Formula & Space group & System & Method & Remark & Result & expt. \\
\hline
trigonal Pt3S2Se4 & P3m1, No. 156 & V_{S}[0] defect (site 1 of 2), 36-atom supercell, referenced to the pure elements & rev-vdW-DF2 & - & defect formation enthalpy ΔHf 1.9 eV & - \\
CdI2-type PtSe2 & - & 2D sheet, 2-layer & PBE+D3(BJ) & - & CBM depth below vacuum 4.6 eV & - \\
PdAu & R-3m & neutral O interstitial, under +0.8% of biaxial strain in the (0001) plane ({111} on the underlying cubic axes), 32-atom cell & GGA-PBEsol & - & maximum atomic displacement in the host lattice 0.278 angstrom & - \\
hexagonal MgTe & P6422, No. 181 & - & HSE06@PBE & - & theoretical Eg^dir 2.468 eV & MgTe (F-43m): band gap 3.6 eV \\
MoSiC2 & P-4m2 & Sb substituting for Mo, 1 in 8 & LDA & doubtful: it includes the strain energy of another functional's geometry & substitutional energy 1.0 eV & - \\
cubic CuTe2 & Pa-3, No. 205 & Cu_{Te}[0] defect, periodic cell with 24 atoms & r²SCAN & - & mean density of states in a window of roughly ±0.4 eV centred on EF 0.526 states/eV per atom & - \\
Sc2SeTe2 & - & V_{Sc}[0] defect in a sheet, periodic cell with 35 atoms & GGA-PBE & doubtful: the moment doesn't fit the electron count, so bands are partly filled on this k-mesh & total magnetization of the cell 1.996 μB; largest local magnetic moment (spin contribution) 0.230 μB & - \\
TiCuAl2 & Imm2 & - & GGA-PBE & - & mean atomic volume 15 Å^3/atom & - \\